Simulation summary

When TaSSe (P3m1) is calculated with PBE+D3(BJ), the theoretical band gap Eg is 0.00 eV. As measured, TaSSe (phase not stated) has a band gap of 0 eV (a metal, no gap).
When SnGe (F-43m) is calculated with PET-OMAD-S (machine-learned potential), the Hill shear modulus is 25.37 GPa, the polycrystalline Young's modulus (Hill) is 64.95 GPa, the elastic tensor component C11 is 72.30 GPa, the elastic tensor component C12 is 37.63 GPa and the elastic tensor component C44 is 32.76 GPa.
We ran MACE-MPA-0+D3(BJ) (machine-learned potential) on NaLiTaNbSe6 (R3) (remark: without LO-TO splitting) and found that its highest phonon wavenumber at q = 0 (without LO–TO splitting) is 276 cm-1.
When CsPbBrCl2 perovskite (P4/mmm) is calculated with DFT-PBE, the volume per atom is 39.5 A^3/atom.
We ran DFT-PBEsol on ordered W0.875Mo0.125 (P-4m2) (uniaxial strain ε = -1% along [110]) and found that its energy difference ΔE with respect to the unstrained lattice is 1.665 meV/atom and its longitudinal stress in uniaxial tension (+) or compression (−) is -3.241 GPa.
When CuZnS2 (C2/m) is calculated with DFT-PBE (remark: doubtful: it includes the strain energy of another functional's geometry), the ΔEf is -0.27 eV/atom.
We ran DFT (LDA) on monoclinic NaOH (P21/m) (+1.6% uniaxial strain along [001]) and found that its theoretical band gap Eg is 2.55 eV.
When ZnGeN2 (Ima2) is calculated with DFT-r2SCAN, the a-axis lattice constant is 5.525 Å, the b is 7.408 Å, the length of lattice vector c is 5.264 Å, the theoretical density is 5.118 g/cm³, the mean NN distance is 1.857 Å and the shortest Zn–X distance (X in the first shell) is 1.929 Å.
We ran DFT-PBEsol on alpha-quartz GeO2 (uniaxial strain ε = -1.5% along [1-100]) (remark: without LO-TO splitting) and found that its highest phonon wavenumber at q = 0 (without LO–TO splitting) is 902 cm-1. Experimentally, unstrained GeO2 (P3121) has a highest zone-centre phonon of 960 cm⁻¹ (Raman).
When Hg3Zn3S5Te (P3m1) is calculated with Stillinger-Weber (force field), the Hill shear modulus is 29.29 GPa, the polycrystalline Young's modulus (Hill) is 79.07 GPa, the elastic tensor component C11 is 139.4 GPa, the elastic tensor component C12 is 72.64 GPa, the elastic tensor component C13 is 61.55 GPa and the elastic tensor component C33 is 123.7 GPa.
We ran DFT-PBE on Mg2AlTaO6 (P4/mmm) and found that its ΔEf is -2.50 eV/atom.
When Ta2VMn (P2/m) (+2% equibiaxial strain in (001), other strain components zero) is calculated with DFT-PBE, the mean NN distance is 2.666 Å, the shortest Mn–X distance (X in the first shell) is 2.655 Å and the longest Mn bond length in the first coordination shell is 3.203 Å.
We ran MEAM (force field) on PdNi2 (Immm) (+1% biaxial strain in the (010) plane) and found that its energy difference ΔE with respect to the unstrained lattice is 1.413 meV/atom and its average of the two in-plane principal stresses (tension taken as positive) is 1.798 GPa.
When Mg2ScPO2 (I4/mmm) is calculated with DFT-PBEsol, the volume per atom is 13.4 A^3/atom.
We ran DFT-PBE on CoH (Fm-3m) and found that its bulk modulus is 210 GPa.
When Pd8In3Sb (P-6m2) is calculated with AM05, the theoretical band gap Eg is 0.00 eV.
We ran PET-OMAD-S (machine-learned potential) on TiRuAgAl (F-43m) and found that its ΔEf is -0.35 eV/atom.
We ran SevenNet-l3i5 (machine-learned potential) on PtMoSi (P-62m) (pressurized to 3 GPa) and found that its volume per atom is 15.0 A^3/atom.
We ran SevenNet-0 (machine-learned potential) on AlPb2TaO6 (Fm-3m) and found that its ΔEf is -2.24 eV/atom.
When InGaNSb (Pmm2) is calculated with MACE-MPA-0 (machine-learned potential) (remark: doubtful: it relaxed to a cell whose proportions differ from the given one's by over 8%), the lowest ω_opt(Γ) (< 0 if imaginary) is 68.72 cm-1.
We ran DFT (LDA) on PtCu2Al3 (P4/mmm) and found that its volume per atom is 13.1 A^3/atom.
When KSrCoO3 (Cmce) is calculated with PBE+U, the volume per atom is 16.3 A^3/atom.
When ScAuO2 (R-3m) (pressurized to 10 GPa) is calculated with DFT-r2SCAN, the volume per atom is 13.0 A^3/atom.
We ran TPSS on CdI2-type PdTe2 and found that its volume per atom is 25.0 A^3/atom. Experimentally, it has a volume of 23.90 Å³/atom (113 K, diffraction).
When AlB3N4 (C2/m) is calculated with DFT (LDA) (remark: doubtful: it includes the strain energy of another functional's geometry), the ΔEf is -1.21 eV/atom.
We ran DFT-HSE06 on RuBiFe2O6 (R3) (remark: doubtful) and found that its magnetic moment per atom is 0.10 μB/atom.
We ran DFT-PBE on Sb4Ga4P5As3 (Cm) and found that its theoretical density is 4.674 g/cm³, its mean NN distance is 2.489 Å, its a-axis lattice constant is 16.45 Å, its b is 8.001 Å, its length of lattice vector c is 6.622 Å and its conventional unit-cell parameter β is 111.0 degrees.
When TiO2 (Pnma) ((010) plane strained biaxially by -1%) is calculated with DFT-PBE, the longest Ti bond length in the first coordination shell is 1.985 Å and the (010) out-of-plane strain is 0.419 %.
When ordered Cd0.5Zn0.5Te (R3m) is calculated with MACE-MPA-0 (machine-learned potential) (remark: without LO-TO splitting), the highest phonon wavenumber at q = 0 (without LO–TO splitting) is 158 cm-1.
When a two-dimensional structure of MoSSe (+3.6% uniaxial strain along the shortest lattice vector) is calculated with DFT-PBE, the mean NN distance is 2.448 Å, the vertical height h between the lowest and highest atoms is 3.203 Å, the shortest Mo–X distance (X in the first shell) is 2.410 Å, the longest Mo bond length in the first coordination shell is 2.554 Å and the transverse in-plane strain ε_trans is -0.905 %.
When MnFePt4Al2 (R-3m) is calculated with DFT-PBEsol, the theoretical band gap Eg is 0.00 eV.
We ran Stillinger-Weber (force field) on CdHgSSe (R3m) (remark: without LO-TO splitting) and found that its highest phonon wavenumber at q = 0 (without LO–TO splitting) is 357 cm-1.